Computed values

Within DD-RSH-CAM, AuBr3 (P-1) (at 4.5 GPa) is found to have a calculated lowest direct bandgap of 1.603 eV.
Within r²SCAN+D3(BJ), Hf$_4$Au$_4$InGa$_3$ (No. 215) is found to have a calculated lowest direct bandgap of 0.659 eV.
Within PBE0, ZrAuAl (No. 216) is found to have a calculated lowest direct bandgap of 1.837 eV.
ZnIn2Se4 (P-42m) was studied in LDA, where its calculated lowest direct bandgap equals 0.721 eV. In the lab, ZnIn2Se4 (alloy, I-42m) shows a smallest direct gap of 1.82 eV.
Within DD-r²SCANH, KCuO (No. 139) (+3% (001) biaxial strain, out-of-plane dimension fixed) is found to have a calculated lowest direct bandgap of 3.922 eV.
Within HSE12, W$_2$CrSe$_4$Te$_2$ (No. 156) (remark: not the ground state; doubtful) is found to have a calculated lowest direct bandgap of 1.443 eV.
ordered Si$_{0.5}$Ge$_{0.5}$ (No. 115) (uniaxial strain ∥ [100]: +3%, transverse dimensions constant) was studied in HSE06, where its calculated lowest direct bandgap equals 0.893 eV.
Within PBEsol, Be$_2$SbN$_3$ (No. 36) (cell parameters taken from Be$_2$PN$_3$) is found to have a calculated lowest direct bandgap of 2.202 eV.
Sr$_2$Hf$_3$S$_8$ (No. 12) (at 4 GPa) was studied in HSE06, where its calculated lowest direct bandgap equals 2.599 eV.
Within LDA, KNbO$_3$ (potassium metaniobate) (No. 38) (under +1.12% shear between [001] and [100]) is found to have a calculated lowest direct bandgap of 2.966 eV.
BeCdSe$_2$ (No. 8) was studied in HSE06, where its calculated lowest direct bandgap equals 2.469 eV.
AgAl$_2$O$_3$Br (No. 8) (cell parameters taken from AgAl$_2$O$_3$I) was studied in HSE06, where its calculated lowest direct bandgap equals 2.192 eV.
Within r2SCAN, ordered Al$_{0.5}$Sc$_{0.5}$N (No. 12) is found to have a calculated lowest direct bandgap of 1.611 eV.
AuLaO$_2$ (No. 194) was studied in SCAN+rVV10, where its calculated lowest direct bandgap equals 0.802 eV.
RbLiCdS$_2$ (No. 156) was studied in HSE06, where its calculated lowest direct bandgap equals 2.464 eV.
Within WC, SnSi$_5$ (No. 156) (+3% (0001) biaxial strain, out-of-plane dimension fixed) (remark: doubtful: the gap is so narrow that the bands may be crossed or inverted) is found to have a calculated lowest direct bandgap of 0.172 eV.